DFT results

At the MACE-MPA-0 (machine-learned potential) level, SrAl₂P₂ (strontium aluminum phosphide) (P6₃/mmc, No. 194) shows a volume of 22.8 Å³/atom.
At the r²SCAN level, CoPd4Ni2Cu (P4mm) (+2% biaxial strain in the (001) plane) shows a volume of 13.2 Å³/atom.
At the SevenNet-0 (machine-learned potential) level, ScHfTaO₆ (scandium hafnium tantalum oxide) (P3̄1c, No. 163) shows a volume of 12.3 Å³/atom.
According to Stillinger-Weber (force field), ordered Hg₀.₂Zn₀.₈Te (R3m, No. 160) (+2% uniaxial strain along [0001]) has a volume of 29.6 Å³/atom.
According to MACE-MPA-0+D3(BJ) (machine-learned potential), BaTiP2 (Cmcm) has a volume of 22.9 Å³/atom.
According to PET-MAD-S 1.6 (machine-learned potential), LaLu₅IrTe₂ (lanthanum lutetium iridium telluride) (Amm2, No. 38) has a volume of 26.2 Å³/atom.
According to PBEsol, RhSn4 (P3121) (-1% biaxial strain in the (11-20) plane) has a volume of 22.6 Å³/atom.
At the PBEsol level, intermetallic V₄Mo₃Ir (P4/mmm, No. 123) shows a volume of 13.9 Å³/atom.
At the r²SCAN level, KGaGeO₄ (I4̄, No. 82) (I-4 order with 100% unlike pairs) shows a volume of 16.1 Å³/atom.
According to r²SCAN, intermetallic Ti₅Ta (Amm2, No. 38) has a volume of 17.5 Å³/atom.
According to PBEsol, intermetallic Ba₂Cu₄Zn₃Ga (P4̄m2, No. 115) has a volume of 19.6 Å³/atom.
At the r²SCAN level, AgCu₂GaS₄ (silver copper gallium sulfide) (Pmn2₁, No. 31) shows a volume of 19.2 Å³/atom.
At the PBEsol level, MgAg₂SnSe₄ (magnesium silver tin selenide) (I4̄2m, No. 121) (+1.5% biaxial strain in the (110) plane) shows a volume of 27.1 Å³/atom.
At the AM05 level, KH (Fm-3m) shows a volume of 23.1 Å³/atom. In experiments on it, the volume is 23.15 Å³/atom (diffraction).
At the HSE06 level, In₄GaPSb₄ (R3m, No. 160) shows a volume of 32.1 Å³/atom.
At the PBEsol level, PdPtB (P2/m) shows a volume of 12.6 Å³/atom.
According to PBEsol, Ba₄PBiO (I4mm, No. 107) has a volume of 33.7 Å³/atom.
At the SevenNet-l3i5 (machine-learned potential) level, SnZrO₃ (tin zirconium oxide) (Amm2, No. 38) shows a volume of 15.2 Å³/atom.
According to r²SCAN, Lu₂NBi (P4/nmm, No. 129) has a volume of 21.8 Å³/atom.
According to PBEsol, Pb₄CdS₄Te (I4/m, No. 87) has a volume of 26.1 Å³/atom.
At the HSE06 level, Ni₄CrSe₈ (nickel chromium selenide) (F4̄3m, No. 216) (remark: not the ground state; doubtful: the cells may be in different spin or electronic states, so their differences needn't come from the stated change) shows a volume of 20.4 Å³/atom.
At the r²SCAN level, Ba₂LuWO₆ (barium lutetium tungsten oxide) (P4/mmm, No. 123) (-2% uniaxial strain along [100]) shows a volume of 14.5 Å³/atom.
According to HSE06, intermetallic NbAg₅Zn₄ (P4/mmm, No. 123) has a volume of 16.3 Å³/atom.
According to PET-OMat-S (machine-learned potential), MgSn4S2Te3 (I4/mmm) has a volume of 28.5 Å³/atom.